DFT results

Q: What does MACE-MPA-0 (machine-learned potential) give for tetragonal HfTiO4 (space group I-4m2) (under uniaxial strain of +3% in the [001] direction, other dimensions fixed)?
A: The total energy per atom referenced to zero strain is 7.374 meV per atom and the stress along the uniaxial loading direction (positive for tension) is 5.910 GPa.

Task: estimate the GGA-PBEsol result for tetragonal ZrTaCu2 (space group P4mm) (under an applied pressure of 2 GPa).
Answer: average volume per atom 15.4 Å3/atom

Q: What does vdW-DF-C09 give for hexagonal SrInSn (space group P6_3/mmc)?
A: The bulk modulus is 37 GPa.

Q: What does GW (G₀W₀@PBE) give for rock-salt RbCl (space group Fm-3m) (-1.5% biaxial strain in the (001) plane)?
A: The theoretical minimum direct energy gap is 7.813 eV.
In the lab, unstrained RbCl (Fm-3m) shows a band gap of 8.3 eV.

Q: What does GGA-PBE give for monoclinic YInGa2O6 (space group Cm) (uniaxially strained by +2.4% along [100])?
A: The longest Ga–X distance (X = first-shell neighbor) is 2.179 Å and the average Poisson strain is -0.659 %.

Task: estimate the r²SCAN result for rhombohedral ScSbO3 (space group R3m) (remark: doubtful).
Answer: directionally averaged hole effective mass (harmonic mean) 1.730 m_e

Task: estimate the GGA-PBE result for KInClBr (space group P4mm) (+2% biaxial strain in the (100) plane).
Answer: total energy per atom referenced to zero strain 3.672 meV per atom and mean in-plane stress σ_∥ (positive = tensile) 0.953 GPa

Task: estimate the PBE+D3(BJ) result for 2H-VSe2 (space group P6_3/mmc) (fixed TaSe2 cell) (remark: doubtful).
Answer: electronic DOS in a window of about ±0.2 eV centered on the Fermi energy 0.299 states/eV per atom and spin polarisation near the Fermi level -43.54 %

Q: What does PET-OMat-S (machine-learned potential) give for cubic Na3Hg (space group Fm-3m) (under an applied pressure of 3 GPa)?
A: The lowest zone-centre optic mode frequency (negative when imaginary) is 84.65 cm-1.

Task: estimate the PBE+U result for LiNi3F7 (space group C2/c).
Answer: magnetization M 0.00 μ_B/atom

Task: estimate the PW91 result for AsTaSe4 (space group Cmmm) (remark: doubtful: it includes the strain energy of another functional's geometry).
Answer: formation energy per atom -0.25 eV atom⁻¹

Task: estimate the Stillinger-Weber (force field) result for Hg2ZnSTe2 (space group P3m1).
Answer: lowest zone-centre optic mode frequency (negative when imaginary) 33.61 cm-1

Task: estimate the LDA result for Sc3InN4 (space group Pm-3m) (at 15 GPa).
Answer: average volume per atom 10.6 Å3/atom

Task: estimate the GGA-PBEsol result for 2H-GeC (under an applied pressure of 1.5 GPa).
Answer: average volume per atom 11.8 Å3/atom

Task: estimate the GGA-PBEsol result for Ti2CSn MAX phase (space group P63/mmc) (+0.8% biaxial strain in the (0001) plane).
Answer: cell parameter a 3.165 Å, unit-cell edge length c 13.57 Å, ρ 6.389 g/cc, average nearest-neighbor distance ⟨d_NN⟩ 2.332 Å, minimum first-shell distance around Ti 2.131 Å and longest Ti–X distance (X = first-shell neighbor) 2.131 Å
Measurements on unstrained Ti2CSn (211 MAX phase, hexagonal, P63/mmc) find a = 3.164, c = 13.69 Å (powder, 300 K, synchrotron XRD). Measurements on unstrained Ti2CSn (P63/mmc) find a density of 6.4 g/cm³ (theoretical density from lattice parameters).

Task: estimate the r²SCAN result for orthorhombic HfTi2WO8 (space group Imm2).
Answer: electronic DOS in a window of about ±0.4 eV centered on the Fermi energy 0.281 states/eV per atom, spin polarisation near the Fermi level 74.34 % and highest spin magnetic moment among all atomic sites 1.110 μB

Task: estimate the MACE-MPA-0 (machine-learned potential) result for Sc2AlN3 (space group P-3m1).
Answer: stiffness matrix element C44 133.9 GPa, Hill-averaged Poisson ratio 0.227, aggregate compressional wave velocity V_P 9.824 km s⁻¹, polycrystalline transverse sound velocity 5.837 km s⁻¹ and θ_D from elastic constants 878.6 K

Task: estimate the LDA result for trigonal Ag2Ga2Se3Te (space group P3m1) (remark: doubtful: it includes the strain energy of another functional's geometry).
Answer: formation energy per atom -0.06 eV atom⁻¹

Q: What does GGA-PBE give for monoclinic TiNb2TaO8 (space group Pm)?
A: The cell parameter a is 4.861 Å, the cell length b is 2.974 Å, the unit-cell edge length c is 9.745 Å, the ρ is 6.395 g/cc, the average nearest-neighbor distance ⟨d_NN⟩ is 1.992 Å and the conventional unit cell angle β is 90.85 degrees.

Task: estimate the GGA-PBEsol result for hexagonal MoNb2CN2 (space group P-6m2).
Answer: electronic DOS in a window of about ±0.2 eV centered on the Fermi energy 0.308 states/eV per atom

Task: estimate the LDA result for orthorhombic LiCaAlP2 (space group Pmmm) (remark: without LO-TO splitting).
Answer: top zone-centre optical mode 488 cm-1

Q: What does r²SCAN give for a 2D sheet of W3S4Se2 (under an in-plane biaxial strain of -1.2%)?
A: The average nearest-neighbor distance ⟨d_NN⟩ is 2.428 Å, the geometric thickness (center to center of the outermost atoms) is 3.314 Å, the minimum first-shell distance around W is 2.391 Å and the longest W–X distance (X = first-shell neighbor) is 2.528 Å.

Q: What does HSEsol give for diamond cubic Si?
A: The theoretical minimum direct energy gap is 3.314 eV.
Experimentally, it has a smallest direct gap of 3.4 eV (300 K).

Q: What does PET-MAD-S 1.6 (machine-learned potential) give for rhombohedral HfTa4C2N3 (space group R3m) (under an applied pressure of 8 GPa)?
A: The average volume per atom is 10.8 Å3/atom.

Q: What does GGA-PBEsol give for RuCo (space group Pm)?
A: The electronic DOS in a window of about ±0.2 eV centered on the Fermi energy is 1.343 states/eV per atom, the spin polarisation near the Fermi level is -9.26 % and the highest spin magnetic moment among all atomic sites is 1.436 μB.

Task: estimate the PBE+SOC result for orthorhombic CuZn3Sn2 (space group Pmm2) (+1.5% (100) biaxial strain).
Answer: electronic DOS in a window of about ±0.2 eV centered on the Fermi energy 0.302 states/eV per atom

Task: estimate the GGA-PBE result for Fe2VSi2 (space group Pbcm).
Answer: highest spin magnetic moment among all atomic sites 1.480 μB

Task: estimate the WC result for orthorhombic RhCo (space group Cmmm).
Answer: magnetization M 1.15 μ_B/atom

Task: estimate the GGA-PBE result for orthorhombic WTaSi4 (space group Pmma).
Answer: average volume per atom 14.5 Å3/atom

Task: estimate the PET-OMat-S (machine-learned potential) result for trigonal PbSnNSb (space group P3m1).
Answer: bulk modulus 38 GPa

Q: What does PET-OMat-S (machine-learned potential) give for hexagonal Co4InBi (space group P-6m2)?
A: The average volume per atom is 14.6 Å3/atom.

Q: What does PET-OMat-S (machine-learned potential) give for GeSi7 (space group Pmm2) (at 1 GPa)?
A: The average volume per atom is 20.5 Å3/atom.